Pt8Ge3Si5 (Pm, #6), +2% uniaxial strain along [100], other dimensions held by DFT (r2SCAN) -> N(E) within ~0.4 eV of EF 0.263 states/eV per atom, E_strain 5.138 meV atom⁻¹, longitudinal stress in uniaxial tension (+) or compression (−) 4.715 GPa
NbW3Se6Te2 (Pm, #6), -0.8% uniaxial strain along [010] by PBE+D3(BJ) (remark: doubtful) -> N(E) within ~0.4 eV of EF 0.286 states/eV per atom
C14 Laves phase TiFe2, +1% biaxial strain in the (11-20) plane by DFT (PBEsol) -> N(E) within ~0.4 eV of EF 1.306 states/eV per atom, spin polarization P close to the Fermi level -9.02 %, largest atomic spin magnetic moment 0.949 μ_B, E_strain 2.252 meV atom⁻¹, mean in-plane normal stress in the tension-positive convention 3.361 GPa [measured: TiFe2 (P63/mmc): ordered moment = 1.4 μB (for Fe, the largest, on the 6h site, at 4 K)]
CoNi4Si10 (R-3m, #166), -3% uniaxial strain along [0001] by DFT (r2SCAN) -> N(E) within ~0.4 eV of EF 0.213 states/eV per atom
Zr3Nb2O10 (C2/m, #12) by DFT (r2SCAN) (remark: doubtful) -> N(E) within ~0.4 eV of EF 0.491 states/eV per atom
Pt3PdSi2 (Amm2, #38), +2% biaxial strain in the (010) plane by DFT (PBEsol) -> N(E) within ~0.4 eV of EF 0.190 states/eV per atom, E_strain 5.487 meV atom⁻¹, mean in-plane normal stress in the tension-positive convention 2.725 GPa
TiSnSe4 (Imma, #74) by MS2 -> N(E) within ~0.4 eV of EF 0.243 states/eV per atom
tetragonal pentatantalum trisilicide by WC -> N(E) within ~0.4 eV of EF 0.368 states/eV per atom
Fe6Co6PtNi (P4mm, #99), +3% uniaxial strain along [100] by DFT (PBE) -> N(E) within ~0.4 eV of EF 0.856 states/eV per atom, spin polarization P close to the Fermi level -59.94 %, largest atomic spin magnetic moment 2.812 μ_B, E_strain 3.441 meV atom⁻¹, longitudinal stress in uniaxial tension (+) or compression (−) 2.834 GPa
Si3C2Ge (P3m1, #156), at 0.5 GPa by rev-vdW-DF2 -> N(E) within ~0.4 eV of EF 0.242 states/eV per atom
CoCu2Pd3In6 (P2/m, #10) by DFT (PBE) -> N(E) within ~0.4 eV of EF 0.466 states/eV per atom, spin polarization P close to the Fermi level -8.55 %, largest atomic spin magnetic moment 0.573 μ_B
Hf6ZrC7 (R-3m, #166) by DFT (PBE) -> N(E) within ~0.4 eV of EF 0.151 states/eV per atom
CrFeNi2 (Pmmm, #47) by DFT (PBE) -> N(E) within ~0.4 eV of EF 1.058 states/eV per atom, largest atomic spin magnetic moment 2.531 μ_B
NiAuIn2 (P2/m, #10), -0.75% biaxial strain in the (100) plane by DFT (PBE) -> N(E) within ~0.4 eV of EF 0.383 states/eV per atom, mean in-plane normal stress in the tension-positive convention -0.830 GPa
PbSi11 (P3m1) by DFT (PBEsol) (remark: doubtful) -> N(E) within ~0.4 eV of EF 0.114 states/eV per atom
W2Re2S4TeSe3 (Pm, #6), at 2 GPa by DFT (PBE) -> N(E) within ~0.4 eV of EF 0.384 states/eV per atom
Pb2Si6CGe7 (P3m1, #156), at 0.5 GPa by DFT (PBE) -> N(E) within ~0.4 eV of EF 0.200 states/eV per atom
CdFeF4 (P4/mmm) by DFT (r2SCAN) (remark: doubtful) -> N(E) within ~0.4 eV of EF 0.467 states/eV per atom
TaWN2 (P-6, #174), on the lattice of TaNbN2 by rev-vdW-DF2 -> N(E) within ~0.4 eV of EF 0.490 states/eV per atom
Ti5Si3 (P63/mcm) by LAK -> N(E) within ~0.4 eV of EF 0.597 states/eV per atom
As8Te9 (R-3m), -1.5% biaxial strain in the (0001) plane by PBE+D4 -> N(E) within ~0.4 eV of EF 0.187 states/eV per atom
Re2Mo2S7Se (P3m1, #156) by PBE+D3(BJ) -> N(E) within ~0.4 eV of EF 0.436 states/eV per atom
CuAu-I-type PtMn, +3% shear strain between [100] and [001] by DFT (LDA) -> N(E) within ~0.4 eV of EF 0.670 states/eV per atom, largest atomic spin magnetic moment 3.416 μ_B [measured: unstrained PtMn (P4/mmm): ordered moment = 4.3 μB (powder, for Mn, 295 K, neutron diffraction)]
W2CrO9 (Cmmm) by vdW-DF2 -> N(E) within ~0.4 eV of EF 0.241 states/eV per atom